Calculated properties

Compound	Space group	Case	Functional	Result	observed
Ag2Li2TiS4	I-42m	-	DFT-PBEsol	cell parameter a 5.883 Å; cell parameter along the c axis 10.55 Å; density 3.691 g/cm3; mean nearest-neighbour distance 2.360 Å	-
CoPt4Ni3	I4/mmm	at 4.5 GPa	DFT-PBEsol	cell parameter a 3.765 Å; cell parameter along the c axis 14.28 Å; density 16.66 g/cm3; mean nearest-neighbour distance 2.589 Å; minimum first-shell coordination distance d_min of Pt 2.588 Å; longest Pt–neighbour distance in the first coordination sphere 2.662 Å	-
B2Al5P7	R3m	-	DFT-r2SCAN	cell parameter a 3.688 Å; cell parameter along the c axis 64.24 Å; density 2.458 g/cm3; mean nearest-neighbour distance 2.199 Å; minimum first-shell coordination distance d_min of P 1.971 Å; longest P–neighbour distance in the first coordination sphere 2.367 Å	-
TiVMo2O6	R3	-1% uniaxial deformation along [0001]	DFT-r2SCAN	cell parameter a 4.923 Å; cell parameter along the c axis 15.00 Å; density 6.121 g/cm3; mean nearest-neighbour distance 1.998 Å; minimum first-shell coordination distance d_min of Ti 1.963 Å; longest Ti–neighbour distance in the first coordination sphere 2.109 Å	-
C6H12N2S4	P-1	at 1 GPa	r2SCAN+D3(BJ)	cell parameter a 5.614 Å; unit cell dimension b 6.417 Å; cell parameter along the c axis 7.407 Å; density 1.679 g/cm3; mean nearest-neighbour distance 1.203 Å; minimum first-shell coordination distance d_min of H 1.030 Å	-
Lu2FeAs2	Cmc21	-	DFT-PBE	cell parameter a 4.147 Å; unit cell dimension b 7.222 Å; cell parameter along the c axis 13.08 Å	-
GaAl6P4As3	R3m	-	DFT-r2SCAN	cell parameter a 3.929 Å; cell parameter along the c axis 67.39 Å; density 3.209 g/cm3; mean nearest-neighbour distance 2.389 Å	-
yttrium hexaboride	Pm-3m	+2% uniaxial deformation along [111]	DFT-r2SCAN	cell parameter a 4.096 Å; density 3.717 g/cm3; mean nearest-neighbour distance 1.823 Å; minimum first-shell coordination distance d_min of B 1.630 Å; longest B–neighbour distance in the first coordination sphere 1.746 Å; ⟨ε_⊥⟩ -0.794 %	unstrained YB6 (CaB6 type, Pm-3m): a = 4.08 Å; unstrained YB6 (Pm-3m): density = 3.72 g/cm³ (288 K)
Tl2O	-	sheet	DFT-r2SCAN	cell parameter a 3.523 Å; mean nearest-neighbour distance 2.540 Å; thickness excluding van der Waals radii 3.043 Å	-
Sc2Cu2Al2InSn	Cmmm	+1.5% isotropic strain within the (100) plane	DFT-r2SCAN	cell parameter a 8.135 Å; unit cell dimension b 8.445 Å; cell parameter along the c axis 4.214 Å; density 5.787 g/cm3; mean nearest-neighbour distance 2.899 Å; minimum first-shell coordination distance d_min of Sc 2.929 Å	-
ZrPd5Ga	P4/mmm	+2% uniaxial deformation along [001]	DFT-r2SCAN	cell parameter a 3.989 Å; cell parameter along the c axis 7.117 Å; density 10.16 g/cm3; mean nearest-neighbour distance 2.611 Å; minimum first-shell coordination distance d_min of Ga 2.526 Å; longest Ga–neighbour distance in the first coordination sphere 2.526 Å	-
LuPd3Au	P1	-	DFT-r2SCAN	cell parameter a 4.108 Å; unit cell dimension b 4.958 Å; cell parameter along the c axis 5.024 Å; density 13.50 g/cm3; mean nearest-neighbour distance 2.815 Å	-
gamma-trititanium pentaoxide	C2/c	-	DFT-r2SCAN	cell parameter a 10.10 Å; unit cell dimension b 5.041 Å; cell parameter along the c axis 7.211 Å; density 4.368 g/cm3; mean nearest-neighbour distance 1.946 Å; angle β between the conventional lattice vectors a and c 112.2 deg	a = 10.115, b = 5.074, c = 7.182 Å (on the paper's own axes), density = 4.35 g/cm³ (γ, monoclinic, X-ray density)
Ga3B4N4P3	R3m	at 3 GPa	r2SCAN+rVV10	cell parameter a 2.958 Å; cell parameter along the c axis 60.83 Å; density 4.339 g/cm3; mean nearest-neighbour distance 1.803 Å; minimum first-shell coordination distance d_min of P 1.853 Å; longest P–neighbour distance in the first coordination sphere 1.955 Å	-
W4ReMo3Sn4	Amm2	-	DFT-r2SCAN	cell parameter a 4.499 Å; unit cell dimension b 4.499 Å; cell parameter along the c axis 21.99 Å; density 12.57 g/cm3; mean nearest-neighbour distance 2.736 Å; minimum first-shell coordination distance d_min of Re 2.663 Å	-
Au4GeSb3	Pm-3m	-	DFT-PBEsol	cell parameter a 5.590 Å; density 11.65 g/cm3; mean nearest-neighbour distance 2.795 Å	-